We ran HSE06@PBE on cadmium(II) chloride (CdCl2) (space group R-3m, No. 166) and found that its calculated energy band gap is 4.75 eV. In the lab, it shows a band gap of 6.4 eV (single crystal, near-normal-incidence reflectance). We ran DFT-PBEsol on the rhombohedral elemental antimony(11-20) surface (8.7 Å thick layer) and found that its mean NN distance is 2.874 angstrom, its vertical distance between the film's topmost and bottommost nuclei is 6.234 angstrom and its minimum nearest-neighbour distance is 2.856 angstrom. When Ti2IrNiSi2 (space group Pmn21) is calculated with DFT-PBEsol, the atomic volume is 13.6 Å3/atom. We ran DFT-PBE on neutral Vac(O) (site 1 of 2) in GeSiO4 (space group C222_1, No. 20) (24-atom supercell, elemental reference states) (remark: doubtful: it includes the strain energy of another functional's geometry) and found that its energy of formation is 3.61 eV. When WIrO4 (space group P21/c) is calculated with DFT-PBEsol (remark: doubtful), the density of states N(E) averaged over approximately EF ± 0.4 eV is 0.478 states/eV per atom. We ran DFT-PBEsol on the (001) surface of zabuyelite (Li2CO3) (space group C2/c) (11.5 Å film) and found that its ionisation energy is 6.18 eV. When Li2CuSn (space group F-43m, No. 216) is calculated with DFT-PBEsol, the density of states N(E) averaged over approximately EF ± 0.4 eV is 0.256 states/eV per atom. When the VPtNi(0 1 0) surface (space group Imm2, No. 44) (5.5 Å thick layer) is calculated with RPBE (remark: doubtful: it includes the strain energy of another functional's geometry), the surface energy σ is 2.71 J m-2. We ran DFT-PBE on RuSeTe (space group Pmn2_1, No. 31) and found that its unit-cell parameter a is 3.933 angstrom, its lattice parameter b is 5.119 angstrom, its lattice parameter c is 6.241 angstrom, its theoretical density is 8.131 g/cm3, its mean NN distance is 2.549 angstrom and its minimum nearest-neighbour distance is 2.526 angstrom. We ran PET-OMat-S (machine-learned potential) on the (100) surface of HfZr5N6 (space group C2/m) (20.7 Å film) and found that its surface energy σ is 1.23 J m-2. When a neutral Cd-on-Hg antisite in CdHgSe2 (space group R3m) (28-atom cell) is calculated with r2SCAN+rVV10, the calculated energy gap between occupied and unoccupied states is 0.090 eV. When a 2D slab of SnCuO2 is calculated with DFT-PBE, the work function φ is 5.15 eV.